Cu6Si [R-3m], (10-14) surface | r2SCAN meta-GGA | work function φ 4.5 eV
Mg2SiSb2Te [I-4m2] | r2SCAN+rVV10 | density 4.00 g/cm^3 | ΔE vs. competing phases 139 meV/atom | cohesive energy per atom 3.10 eV per atom
Mg2Ir2Al [I4/mmm, #139] | r2SCAN meta-GGA | formation enthalpy -0.7 eV per atom
LaCoGe2 [Cmcm, #63], (1 3 1) slab | r2SCAN meta-GGA (remark: on (131), with the saddle 0.10 eV below the gas) | r2SCAN activation energy for NH3 dissociation from the gas phase 0.00 eV
KNH2 (potassium amide) [P21/m, #11] | r2SCAN meta-GGA | cell volume per atom 13 Å^3/atom [lab value: volume 13.86 Å³/atom (diffraction)]
Zr8Ga3Ge11BiTe [Amm2, #38] | r2SCAN meta-GGA | magnetization M 0.0 μB per atom
In3AsSe2 [P3m1] | HSE06 hybrid DFT | calculated VBM–CBM gap 0.6 eV
Na3Ti3Mo4Si4N16 [P-3m1, #164], (0001) slab | r2SCAN meta-GGA | E_surf 0.0 J/m^2